r²SCAN predicts that barium calcium tantalum oxide (Ba₃CaTa₂O₉) (space group P-3m1) (remark: without LO-TO splitting) has a highest zone-center phonon of 827 cm⁻¹.

MACE-MPA-0 (machine-learned potential) predicts that CaRuCoAs2 (space group I-4m2) (remark: doubtful: it relaxed to a cell whose proportions differ from the given one's by over 8%; without LO-TO splitting) has a highest zone-center phonon of 268 cm⁻¹.

SevenNet-l3i5 (machine-learned potential) predicts that InAlSb2 (space group R3m) (on the lattice of InGaSb2) (remark: without LO-TO splitting) has a highest zone-center phonon of 262 cm⁻¹.

LDA predicts that rhombohedral Sb₂Te₃ (space group R-3m) (uniaxial strain ε = -0.8% along [1-100]) (remark: without LO-TO splitting) has a highest zone-center phonon of 168 cm⁻¹. Measurements on unstrained Sb2Te3 (R-3m) find a highest zone-centre phonon of 166.4 cm⁻¹ (Raman).

MACE-MPA-0 (machine-learned potential) predicts that ordered Hg₀.₅Zn₀.₅Se₀.₅S₀.₅ (space group Cc) (uniaxial strain ε = +2.4% along [010]) (remark: without LO-TO splitting) has a highest zone-center phonon of 267 cm⁻¹.

r²SCAN predicts that BaSrAg₂S₂Se (space group Cm) (2 GPa) (remark: without LO-TO splitting) has a highest zone-center phonon of 266 cm⁻¹.

PET-OMat-S (machine-learned potential) predicts that cesium rubidium thallium chloride (CsRb₂TlCl₄) (space group P2/m) (remark: without LO-TO splitting) has a highest zone-center phonon of 141 cm⁻¹.

PET-OMat-S (machine-learned potential) predicts that the Ca-Al-Ga compound CaAlGa₃ (space group I-4m2) (remark: without LO-TO splitting) has a highest zone-center phonon of 254 cm⁻¹.

GGA-PBEsol predicts that strontium silver fluoride (SrAg₆F₈) (space group R-3) (uniaxial strain ε = -3% along [1-100]) (remark: without LO-TO splitting) has a highest zone-center phonon of 354 cm⁻¹.

GGA-PBEsol gives the Hf-Mo compound Hf₄Mo (space group I4/m) (remark: without LO-TO splitting) a highest zone-center phonon of 191 cm⁻¹.

GGA-PBEsol predicts that scandium hafnium nitride (ScHfN) (space group P3m1) (remark: without LO-TO splitting) has a highest zone-center phonon of 514 cm⁻¹.

r²SCAN predicts that gadolinium copper oxide (GdCuO₂) (space group P6₃/mmc) (4.5 GPa) (remark: without LO-TO splitting) has a highest zone-center phonon of 756 cm⁻¹.